r²SCAN+rVV10 run on TlAlSe2 [I4/mcm] finished: ε(0) = 28.4
r2SCAN meta-GGA run on rhombohedral Li1 Nb1 S2 [R3m] finished: ε(0) = 16.3
r²SCAN+rVV10 run on orthorhombic Ge3 K1 P3 [Pmc21] finished: ε(0) = 9.1
r2SCAN meta-GGA run on triclinic Bi1 Cs1 O9 Re2 [P-1] finished: ε(0) = 7.6
r2SCAN meta-GGA run on tetragonal BaTaO2N (barium tantalum oxynitride) [P4mm] finished: ε(0) = 32.9; vs measured: BaTaO2N (alloy, Pm-3m): static permittivity 220 (film, low-frequency dielectric measurement)
r²SCAN+rVV10 run on triclinic B2 F7 K1 [P1] finished: ε(0) = 4.8
r2SCAN meta-GGA run on trigonal Ca4 Ge3 O14 Si2 [P321] finished: ε(0) = 18.8
r2SCAN meta-GGA run on CaMgAsH [P3m1] finished: ε(0) = 16.6
DFT (PBEsol) run on Na2LiF3 [C2/m] finished: ε(0) = 10.0
r2SCAN meta-GGA run on tetragonal Cl2 Cs1 F2 K1 [P4/mmm] finished: ε(0) = 11.3
r2SCAN meta-GGA run on tetragonal Al1 La2 N1 O3 [I4mm] finished: ε(0) = 32.1
DFT (PBEsol) run on rhombohedral Ac1 Cs1 O2 [R3m] finished: ε(0) = 19.3
HSE06 hybrid DFT run on calcite (calcium carbonate) finished: ε(0) = 7.8; vs measured: static permittivity 8 (calcite, 300 K)
r²SCAN+rVV10 run on triclinic Al1 Na1 O4 Si1 [P1] finished: ε(0) = 5.2; vs measured: Al1 Na1 O4 Si1 (nepheline, P63): static permittivity 6.2 (at 50 Hz)
r2SCAN meta-GGA run on triclinic P4 Ru1 Si4 [P1] finished: ε(0) = 16.4
r²SCAN+rVV10 run on rhombohedral Ga1 S2 Y1 [R-3m] finished: ε(0) = 36.1